## Ca1 O8 Rb2 Se2 (R-3m, No. 166), under biaxial strain of -0.75% in the (0001) plane
DFT-HSE06 results
lattice constant a: 5.698 Å
lattice constant c: 21.95 Å
density: 4.011 g/cm³
mean distance to the nearest neighbour: 1.864 Å
shortest distance from Ca to its first shell of neighbours: 2.523 Å
longest distance from Ca to its first shell of neighbours: 2.523 Å

## LaAgTiO4 (P4/nmm), at 9 GPa
DFT-HSE06 results
lattice constant a: 3.661 Å
lattice constant c: 13.10 Å
density: 6.784 g/cm³
mean distance to the nearest neighbour: 2.038 Å
shortest distance from La to its first shell of neighbours: 2.351 Å
longest distance from La to its first shell of neighbours: 2.635 Å
measured: LaAgTiO4 (P4/nmm) at ambient pressure: a = 3.747, c = 13.275 Å (diffraction)

## As1 K2 P1 Si1 (Ima2, No. 46), uniaxial strain ∥ [001]: -0.8%
DFT-HSE06 results
lattice constant a: 6.236 Å
lattice constant b: 13.19 Å
lattice constant c: 6.922 Å
density: 2.474 g/cm³
mean distance to the nearest neighbour: 2.726 Å
shortest distance from As to its first shell of neighbours: 2.372 Å

## Si4 Ta3 Ti3 (Amm2, No. 38)
DFT-r2SCAN results
lattice constant a: 3.443 Å
lattice constant b: 9.416 Å
lattice constant c: 9.460 Å
density: 8.649 g/cm³
mean distance to the nearest neighbour: 2.502 Å

## Cl1 F4 Ge2 I1 K2 (Pm, No. 6)
DFT-r2SCAN results
lattice constant a: 6.120 Å
lattice constant b: 6.322 Å
lattice constant c: 7.130 Å
density: 2.997 g/cm³
mean distance to the nearest neighbour: 2.157 Å
β of the conventional cell: 112.0 °

## Pd7Ni2Sn2Sb (P-3m1), at 8 GPa
DFT-r2SCAN results
lattice constant a: 4.374 Å
lattice constant c: 10.76 Å
density: 11.38 g/cm³
mean distance to the nearest neighbour: 2.648 Å
shortest distance from Sn to its first shell of neighbours: 2.662 Å
longest distance from Sn to its first shell of neighbours: 3.144 Å

## hexagonal LiO, uniaxial strain ∥ [1-100]: -1.5%
DFT-HSE06 results
lattice constant a: 3.089 Å
lattice constant c: 7.616 Å
density: 2.396 g/cm³
mean distance to the nearest neighbour: 1.762 Å
shortest distance from Li to its first shell of neighbours: 1.937 Å
longest distance from Li to its first shell of neighbours: 2.146 Å
measured: unstrained LiO (P63/mmc): density = 2.26 g/cm³; unstrained LiO (P63/mmc): a = 3.164, c = 7.724 Å (diffraction)

## Al1 Ir6 Mg5 (Immm, No. 71)
DFT-r2SCAN results
lattice constant a: 4.334 Å
lattice constant b: 6.172 Å
lattice constant c: 12.99 Å
density: 12.44 g/cm³
mean distance to the nearest neighbour: 2.624 Å

## Zr2MnIr2CuAl2 (P-4m2), P-4m2 order with 100% unlike pairs
DFT-r2SCAN results
lattice constant a: 4.401 Å
lattice constant c: 6.286 Å
density: 10.08 g/cm³
mean distance to the nearest neighbour: 2.689 Å

## Ge3 Np1 (P4/mmm, No. 123)
DFT-PBEsol results
lattice constant a: 4.168 Å
lattice constant c: 4.124 Å
density: 10.55 g/cm³
mean distance to the nearest neighbour: 2.932 Å

## Cr1 In2 S2 Se2 (Imma, No. 74), FM
DFT-r2SCAN results
lattice constant a: 7.818 Å
lattice constant b: 7.972 Å
lattice constant c: 10.61 Å
density: 5.062 g/cm³
mean distance to the nearest neighbour: 2.547 Å

## Na4Y2ScInS8 (C2/m), +3% biaxial strain in the (100) plane
DFT-r2SCAN results
lattice constant a: 13.39 Å
lattice constant b: 8.011 Å
lattice constant c: 8.216 Å
density: 3.158 g/cm³
mean distance to the nearest neighbour: 2.700 Å
shortest distance from Y to its first shell of neighbours: 2.715 Å